{"compound": "Ni1 Rb2 Zn6", "space_group": "P321", "method": "GGA-PBEsol", "volume [Å³/atom]": 27}
{"compound": "Ir2 La1 Os2 Si4 Sr1", "space_group": "C222", "method": "r²SCAN", "volume [Å³/atom]": 18}
{"compound": "Cu2 O6 Pb1 W1", "space_group": "Cmcm", "method": "r²SCAN+U", "volume [Å³/atom]": 14}
{"compound": "In2 Pd5 Zn2", "space_group": "P4/mmm", "method": "r²SCAN", "volume [Å³/atom]": 16}
{"compound": "Cu2 Hf1 Te3", "space_group": "C2/m", "method": "r²SCAN+rVV10", "volume [Å³/atom]": 24, "measured": "volume = 24.42 Å³/atom (diffraction)"}
{"compound": "Ga2 Ge1 Mg1 P4", "space_group": "I-42m", "method": "HSE", "volume [Å³/atom]": 21}
{"compound": "BaMgPdPtO6", "space_group": "P-31m", "method": "r²SCAN", "volume [Å³/atom]": 15}
{"compound": "Ba1 Te3 Zr1", "space_group": "Pnma", "method": "r²SCAN+rVV10", "volume [Å³/atom]": 34}
{"compound": "orthorhombic Ba2SiO4", "space_group": "Pnma", "method": "r²SCAN0", "volume [Å³/atom]": 16, "measured": "volume = 15.84 Å³/atom (diffraction)"}
{"compound": "BaB2C2", "space_group": "I4/mcm", "method": "r²SCAN", "volume [Å³/atom]": 13}
{"compound": "C4 O1 Ta3 Ti2", "space_group": "R-3m", "method": "r²SCAN", "volume [Å³/atom]": 11}
{"compound": "Ca4 Ir1 Zr1", "space_group": "P4/nmm", "method": "GGA-PBEsol", "volume [Å³/atom]": 33}
{"compound": "NaNbO3", "space_group": "R-3c", "method": "r²SCANh", "volume [Å³/atom]": 13, "measured": "NaNbO3 (Pbcm): volume = 11.88 Å³/atom (diffraction)"}
{"compound": "K3 Na1 Ni2 O4", "space_group": "C2/m", "method": "r²SCAN+U", "volume [Å³/atom]": 18}
{"compound": "YBiSe2", "space_group": "R-3m", "method": "r²SCAN+rVV10", "volume [Å³/atom]": 31}
{"compound": "Cu1 P1 Si1", "space_group": "R3m", "method": "HSE", "volume [Å³/atom]": 20}